Simulation summary

| Compound | Symmetry | Case | Theory | Remark | Result | measured |
|---|---|---|---|---|---|---|
| Al$_{3}$Rh | P4/nmm | - | PET-OMat-S (machine-learned potential) | - | VRH shear modulus G 27.25 GPa; VRH-averaged elastic modulus E 75.48 GPa; C$_{11}$ 177.7 GPa; C$_{12}$ 57.80 GPa; C$_{13}$ 92.92 GPa; C$_{33}$ 143.6 GPa | - |
| Al$_{2}$O$_{4}$Pb | P6$_{3}$22 | - | LDA | - | atomic volume 14 Å³/atom | Al2O4Pb (P1): volume = 14.14 Å³/atom (diffraction) |
| AuIr$_{2}$ | I4/mmm | - | HSE06 | without LO-TO splitting | highest Γ-point phonon frequency 204 cm⁻¹ | - |
| AuCd$_{2}$InS$_{4}$ | I-42m | - | HSE06 | without LO-TO splitting | highest Γ-point phonon frequency 315 cm⁻¹ | - |
| CdI2-type S$_{2}$Si | - | -0.5% uniaxial strain along [11-20] | r²SCAN+D3(BJ) | - | lowest q = 0 optical phonon frequency ν$_{opt}$ (minus sign if imaginary) 241.0 cm⁻¹; mean phonon thermal conductivity κ$_{ph}$ at a temperature of 300 K 26.72 W/m·K; κ$_{L}$ perpendicular to c at room temperature 38.62 W/m·K; lattice contribution to the c-axis thermal conductivity at room temperature 2.918 W/m·K; mean κ$_{lat}$ of the monoisotopic crystal at room temperature 27.11 W/m·K | - |
| FeMnNi$_{8}$Pt$_{2}$ | C2/m | - | PBEsol | - | magnetization M 1.0 μB/atom | - |
| Cd$_{3}$Rh$_{4}$Ti | P4/mmm | - | PBEsol | without LO-TO splitting | highest Γ-point phonon frequency 241 cm⁻¹ | - |
| Cd$_{2}$Mg$_{2}$S$_{3}$Te | R3m | - | PET-OMat-S (machine-learned potential) | - | atomic volume 27 Å³/atom | - |
| As$_{3}$Ga$_{5}$PSb | R3m | - | N12 | without LO-TO splitting | highest Γ-point phonon frequency 356 cm⁻¹ | - |
| ordered In$_{0.25}$Ga$_{0.75}$P | Pm | - | PBEsol | - | atomic volume 21 Å³/atom | - |
| Bi4P2Se3S | Cm | - | r²SCAN+D4 | - | computed band gap 0.3 eV | - |
| LiNaPbSe$_{4}$Zn | Pc | - | PBEsol | - | formation energy per atom -0.6 eV atom⁻¹ | - |
| RhScZn$_{2}$ | I4/mmm | on the lattice of ScRhCu2 | PBEsol | - | DOS within ~0.2 eV of E$_{F}$ 0.265 states/eV per atom; Fermi-surface average of v$_{F}$ 7.605 10⁵ m/s; Drude ħω_p (rms average over x, y and z) 5.572 eV; free-carrier plasma energy in the ab plane 5.919 eV; Drude plasma frequency for light polarized along c 4.804 eV; directionally averaged resistivity–mean free path product 12.71 10⁻¹⁶ Ω m² | - |
| Al$_{2}$As$_{3}$Ga | R3 | - | LMBJ | - | m$_{h}$* (harmonic average over directions) 0.306 m₀ | - |
| Mg$_{6}$O$_{8}$Pb | Fm-3m | - | PBEsol+D3(BJ) | - | atomic volume 10 Å³/atom | - |
| Hf$_{2}$Mo | P4/mmm | - | HSE06 | - | formation energy per atom 0.1 eV atom⁻¹ | - |